First-principles data

Within HSEsol, a nanosheet of BiSnSbTe₄ (180°-twisted bilayer, Te-on-Te stacking) is found to have a calculated band gap of 0.86 eV.
Within LDA, a nanosheet of Bi₂Se₂Te (double layer, interlayer rotation 180°, Se at the Te top site) is found to have a calculated band gap of 0.67 eV.
Within SevenNet-l3i5+D3(BJ) (machine-learned potential), a nanosheet of Bi₂Se₃ (dibismuth triselenide) is found to have a ΔEf of -0.34 eV atom⁻¹.
Within GW (G0W0@PBE), marcasite-type osmium diphosphide is found to have a calculated band gap of 0.68 eV. In the lab, it shows a band gap of 1.2 eV (powder, 300 K, optical reflectance).
MnP-type platinum monosilicide was studied in GGA-PBE (remark: doubtful: it includes the strain energy of another functional's geometry), where its ΔEf equals -0.66 eV atom⁻¹. As measured, it has a formation enthalpy of -120 kJ/mol (298.15 K).
Li2SrTaNbO7 (I4mm) (1 + 1 superlattice) was studied in LDA, where its reciprocal of the direction-averaged inverse hole effective mass equals 1.492 mₑ.
Within rVV10, WZrSSe₃ (P3̄m1, No. 164) (2/2 SL) is found to have a ΔEf of -0.85 eV atom⁻¹.
A nanosheet of ordered GaSe₀.₅S₀.₅ (untwisted bilayer, S facing a hollow of the other layer) was studied in PBE+D3(BJ), where its length of lattice vector a equals 3.693 Å, its average nearest-neighbor distance equals 2.419 Å, its vertical distance between the top and bottom atoms equals 12.59 Å and its interlayer separation d (center to center) equals 7.848 Å.
Within SCAN, Al₂VTaSc₂As₂ (Pm, No. 6) (2/2 SL) (remark: doubtful: it includes the strain energy of another functional's geometry) is found to have a ΔEf of -0.46 eV atom⁻¹.
WMoSe₂Te₂ (P6̄m2, No. 187) (1/1 SL) was studied in optB88-vdW, where its reciprocal of the direction-averaged inverse hole effective mass equals 0.653 mₑ.
Within PET-MAD-S 1.6 (machine-learned potential), Na₂Cs₂TeS (P4mm, No. 99) (1/1 SL) is found to have a compression modulus of 18 GPa.
SnGe3Te2Se2 (Pm) was studied in PBEsol0, where its calculated band gap equals 1.52 eV.
Within PBE+rVV10L, a sheet of HfSeTe (two layers, parallel, Te over Te) is found to have a near-Fermi-level density of states (DOS, window half-width ≈ 0.2 eV) of 0.221 states/eV per atom.
Within revPBE, MgVAs2 (P63/mmc) is found to have a near-Fermi-level density of states (DOS, window half-width ≈ 0.4 eV) of 0.381 states/eV per atom, a spin polarisation near the Fermi level of -11.91 % and a largest atomic spin magnetic moment of 0.819 μB.
Within r²SCAN, H₂CaCdO₂Cl₂ (P3m1, No. 156) (1/1 SL) is found to have a ΔEf of -1.81 eV atom⁻¹.
Within LDA, PdRh (Pmmm) (3 + 3 superlattice) is found to have a near-Fermi-level density of states (DOS, window half-width ≈ 0.4 eV) of 1.495 states/eV per atom.